{"compound": "cristobalite-type BPO4", "space_group": "#82", "method": "PET-OMAD-S+D3(BJ) (machine-learned potential)", "cell volume per atom [Å3/atom]": 10.4, "measured": "volume 10.38 Å³/atom (diffraction)"}
{"compound": "half-Heusler LiZnP", "system": "at a pressure of 6 GPa", "method": "PET-OMAD-S (machine-learned potential)", "cell volume per atom [Å3/atom]": 14.1, "measured": "LiZnP (F-43m) at ambient pressure: volume 16.08 Å³/atom (diffraction)"}